{"formula": "SnSiC2", "sg": "P3m1", "case": "neutral Sn vacancy (site 3 of 3), 36-atom cell", "xc": "hybrid DFT (HSE06)", "remark": "doubtful: the moment doesn't fit the electron count, so bands are partly filled on this k-mesh", "calculated maximum gap around the Fermi energy [eV]": 0.560, "calculated energy gap between occupied and unoccupied states [eV]": 0.000, "total spin moment ms of the cell [μ_B]": 3, "maximum local spin moment [μ_B]": 0.395}
{"formula": "ZrHfSe4", "sg": "P-3m1, trigonal", "case": "point defect Cl(Se) (site 4 of 4), sublattice concentration 1/24", "xc": "hybrid DFT (HSE06)", "calculated maximum gap around the Fermi energy [eV]": 0.372, "calculated energy gap between occupied and unoccupied states [eV]": 0.000}
{"formula": "W3Se5S", "case": "ultrathin sheet", "xc": "SCAN", "calculated maximum gap around the Fermi energy [eV]": 1.792, "calculated energy gap between occupied and unoccupied states [eV]": 1.792}
{"formula": "Zn4CdMgO6", "sg": "Cm, monoclinic", "xc": "HSE06@PBE", "calculated maximum gap around the Fermi energy [eV]": 2.361, "calculated energy gap between occupied and unoccupied states [eV]": 2.361}
{"formula": "wurtzite gallium nitride", "sg": "P6_3mc, hexagonal", "xc": "HSE06@PBE", "calculated maximum gap around the Fermi energy [eV]": 2.920, "calculated energy gap between occupied and unoccupied states [eV]": 2.920, "observed": "band gap = 3.45 eV (wurtzite, 298 K)"}
{"formula": "MgCaF4", "sg": "Cmmm, orthorhombic", "case": "point defect Sb(Mg), sublattice concentration 1/4", "xc": "HSE06@PBE", "calculated maximum gap around the Fermi energy [eV]": 2.989, "calculated energy gap between occupied and unoccupied states [eV]": 2.062, "total spin moment ms of the cell [μ_B]": 1, "maximum local spin moment [μ_B]": 0.340}
{"formula": "GeSiO4", "sg": "C222_1, orthorhombic", "case": "neutral point defect Si(Ge), 24-atom supercell", "xc": "DFT (PBEsol)", "calculated maximum gap around the Fermi energy [eV]": 4.373, "calculated energy gap between occupied and unoccupied states [eV]": 4.373}
{"formula": "willemite-II Si3N4", "sg": "I-43d", "xc": "r2SCAN+D3(BJ)", "calculated maximum gap around the Fermi energy [eV]": 4.762, "calculated energy gap between occupied and unoccupied states [eV]": 4.762, "observed": "Si3N4 (amorphous): band gap = 5.0 eV (298 K)"}
{"formula": "ZnBeSe2", "sg": "P3m1, trigonal", "xc": "PBE+D3", "calculated maximum gap around the Fermi energy [eV]": 2.290, "calculated energy gap between occupied and unoccupied states [eV]": 2.290}
{"formula": "Al4PAs2Sb", "sg": "P-42m, tetragonal", "case": "point defect Ge(P), sublattice concentration 1/4", "xc": "DFT (PBE)", "calculated maximum gap around the Fermi energy [eV]": 0.515, "calculated energy gap between occupied and unoccupied states [eV]": 0.000}
{"formula": "2H-silicon carbide", "sg": "P6_3mc, hexagonal", "xc": "DFT (PBEsol)", "calculated maximum gap around the Fermi energy [eV]": 2.121, "calculated energy gap between occupied and unoccupied states [eV]": 2.121, "observed": "band gap = 3.3 eV (2H, 298 K, indirect, approximate)"}
{"formula": "MgSn3O4", "sg": "Pmm2", "xc": "PBEsol+D3(BJ)", "calculated maximum gap around the Fermi energy [eV]": 0.335, "calculated energy gap between occupied and unoccupied states [eV]": 0.335}
{"formula": "AlInScN3", "sg": "P3m1, trigonal", "xc": "HSEsol", "calculated maximum gap around the Fermi energy [eV]": 2.833, "calculated energy gap between occupied and unoccupied states [eV]": 2.833}
{"formula": "W2SSe3", "sg": "P3m1", "case": "neutral S vacancy, 24-atom cell", "xc": "DFT (LDA)", "calculated maximum gap around the Fermi energy [eV]": 0.450, "calculated energy gap between occupied and unoccupied states [eV]": 0.450}
{"formula": "PbSb2O6-type strontium metaantimonate", "sg": "P-31m, trigonal", "case": "neutral point defect O(i), 27-atom supercell", "xc": "DFT (PBE)", "calculated maximum gap around the Fermi energy [eV]": 1.718, "calculated energy gap between occupied and unoccupied states [eV]": 1.718, "observed": "undoped SrSb2O6 (P-31m): band gap = 5.0 eV (powder, optical)"}
{"formula": "VMgLiO4", "sg": "Cmcm, orthorhombic", "case": "point defect P(O) (4-fold site), sublattice concentration 1/16", "xc": "PBEsol0", "calculated maximum gap around the Fermi energy [eV]": 1.516, "calculated energy gap between occupied and unoccupied states [eV]": 0.000, "total spin moment ms of the cell [μ_B]": 1, "maximum local spin moment [μ_B]": 0.386, "observed": "undoped VMgLiO4 (Cmcm): band gap = 3.43 eV (powder, UV-Vis diffuse reflectance)"}
{"formula": "GaAl6N7", "sg": "R3m", "xc": "rSCAN", "calculated maximum gap around the Fermi energy [eV]": 3.439, "calculated energy gap between occupied and unoccupied states [eV]": 3.439}
{"formula": "high-temperature tetragonal niobium oxyphosphate", "xc": "HSE03", "calculated maximum gap around the Fermi energy [eV]": 4.490, "calculated energy gap between occupied and unoccupied states [eV]": 4.490}
{"formula": "HfGeSi4N8", "sg": "I-4, tetragonal", "case": "neutral point defect Ge(Si), 28-atom supercell", "xc": "PBE0", "calculated maximum gap around the Fermi energy [eV]": 4.454, "calculated energy gap between occupied and unoccupied states [eV]": 4.454}
{"formula": "GaAs", "sg": "P3m1", "case": "C substituting for As, 1 in 18", "xc": "DFT (LDA)", "calculated maximum gap around the Fermi energy [eV]": 0.441, "calculated energy gap between occupied and unoccupied states [eV]": 0.000, "observed": "undoped GaAs (F-43m): band gap = 1.42 eV (300 K, bulk)"}
{"formula": "InGaO3", "sg": "Cm", "xc": "DFT (r2SCAN)", "calculated maximum gap around the Fermi energy [eV]": 1.846, "calculated energy gap between occupied and unoccupied states [eV]": 1.846, "observed": "InGaO3 (β-Ga2O3 type, C2/m): band gap = 3.3 eV (approximate)"}
{"formula": "MgTiGeO5", "sg": "Amm2", "xc": "PBE0", "calculated maximum gap around the Fermi energy [eV]": 5.178, "calculated energy gap between occupied and unoccupied states [eV]": 5.178}
{"formula": "ferroelectric SnPS3", "xc": "hybrid DFT (HSE06)", "calculated maximum gap around the Fermi energy [eV]": 2.527, "calculated energy gap between occupied and unoccupied states [eV]": 2.527}
{"formula": "Zn2MgO3", "sg": "R3, rhombohedral", "case": "neutral point defect V(Zn) (site 2 of 2), 24-atom supercell", "xc": "DFT (r2SCAN)", "calculated maximum gap around the Fermi energy [eV]": 2.232, "calculated energy gap between occupied and unoccupied states [eV]": 0.000, "observed": "Zn2MgO3 (alloy, P63mc): band gap = 3.99 eV (film, optical transmission)"}
{"formula": "LaAlO3 (lanthanum aluminate)", "sg": "I4/mcm, tetragonal", "case": "point defect Ba(La), 12.5% Ba-doped", "xc": "DFT (PBEsol)", "calculated maximum gap around the Fermi energy [eV]": 3.671, "calculated energy gap between occupied and unoccupied states [eV]": 0.000, "observed": "undoped LaAlO3 (perovskite): band gap = 5.6 eV (d-state bandgap)"}
{"formula": "Ga2AlN3", "sg": "Imm2, orthorhombic", "xc": "PBE0@PBE", "calculated maximum gap around the Fermi energy [eV]": 4.459, "calculated energy gap between occupied and unoccupied states [eV]": 4.459, "observed": "Ga2AlN3 (alloy, P63mc): band gap = 4.09 eV (film, photoluminescence peak)"}
{"formula": "β-germanium nitride", "xc": "PBE0", "calculated maximum gap around the Fermi energy [eV]": 4.479, "calculated energy gap between occupied and unoccupied states [eV]": 4.479}
{"formula": "Sn4S5Se3", "sg": "R3m, rhombohedral", "case": "neutral point defect S(Se), 24-atom supercell", "xc": "PBE0@PBE", "calculated maximum gap around the Fermi energy [eV]": 2.117, "calculated energy gap between occupied and unoccupied states [eV]": 2.117, "observed": "undoped SnS1.25Se0.75 (alloy, P-3m1): optical gap = 1.71 eV (300 K, piezoreflectance)"}
{"formula": "Sb2SeTe2", "sg": "R3m, rhombohedral", "case": "point defect Ge(Sb) (next to 3 Se and 3 Te), sublattice concentration 1/14", "xc": "PBE+D3(BJ)", "calculated maximum gap around the Fermi energy [eV]": 0.278, "calculated energy gap between occupied and unoccupied states [eV]": 0.000, "observed": "undoped Sb2SeTe2 (alloy, R-3m): band gap = 0.38 eV (4.2 K, infrared transmission)"}
{"formula": "CdCaSi2O6", "sg": "C2/c, monoclinic", "xc": "DFT (r2SCAN)", "calculated maximum gap around the Fermi energy [eV]": 4.283, "calculated energy gap between occupied and unoccupied states [eV]": 4.283}
{"formula": "MgO", "sg": "Fm-3m", "case": "As substituting for O, 1 in 16", "xc": "r2SCAN0", "calculated maximum gap around the Fermi energy [eV]": 4.151, "calculated energy gap between occupied and unoccupied states [eV]": 0.000, "total spin moment ms of the cell [μ_B]": 1, "maximum local spin moment [μ_B]": 0.363, "observed": "undoped MgO (Fm-3m): band gap = 7.8 eV (direct)"}
{"formula": "TiLi5P3", "sg": "P-1, triclinic", "xc": "hybrid DFT (HSE06)", "calculated maximum gap around the Fermi energy [eV]": 1.325, "calculated energy gap between occupied and unoccupied states [eV]": 1.325}